Calculated properties

According to r²SCAN+SOC, tetragonal TaPt (P4/mmm) has a cell volume per atom of 16.1 A^3/atom.
At the DFT (r2SCAN) level, orthorhombic CuSi2P3 (Imm2) (6 GPa) shows a cell volume per atom of 16.9 A^3/atom.
According to HSE06+D3, triclinic gold(III) bromide (AuBr3) (P-1) (4.5 GPa) has a cell volume per atom of 25.8 A^3/atom. As measured, AuBr3 (P21/c) at ambient pressure has a volume of 30.66 Å³/atom (diffraction).
At the hybrid DFT (HSE06) level, cubic Y3AlN (Pm-3m) shows a cell volume per atom of 21.6 A^3/atom.
According to DFT (r2SCAN), trigonal Sr2CaO3 (P-3m1) has a cell volume per atom of 16.1 A^3/atom.
According to PET-OMat-S (machine-learned potential), tetragonal NbCoPtSi2 (I-4m2) has a cell volume per atom of 14.2 A^3/atom.
At the r²SCAN+rVV10+SOC level, tetragonal La5Au (P4/mmm) shows a cell volume per atom of 32.3 A^3/atom.
At the AM05 level, tetragonal MgSc3Ru2 (P4/mmm) shows a cell volume per atom of 18.5 A^3/atom.
At the DFT (PBEsol) level, tetragonal SrGeN2 (I-42d) shows a cell volume per atom of 14.2 A^3/atom.
According to r²SCAN+rVV10+SOC, monoclinic Pb2Sn2SeSTe2 (Pm) has a cell volume per atom of 29.7 A^3/atom.
According to MACE-MPA-0 (machine-learned potential), AgIn2SnBi (P3m1) has a cell volume per atom of 28.7 A^3/atom.
At the OFR2 level, tetragonal CaNiSi (P4/nmm) shows a cell volume per atom of 18.1 A^3/atom.
According to DFT-LDA, tetragonal Ba2PtH4 (I4/mmm) has a cell volume per atom of 16.1 A^3/atom.
According to SevenNet-0 (machine-learned potential), ZrAs (P63/mmc) (started as NiAs type) has a cell volume per atom of 20.8 A^3/atom.
At the DFT-LDA level, monoclinic Ga2AlB2As5 (Cm) shows a cell volume per atom of 18.3 A^3/atom.
According to optPBE-vdW, rhombohedral Sc2SiGeTe6 (R3) has a cell volume per atom of 32.2 A^3/atom.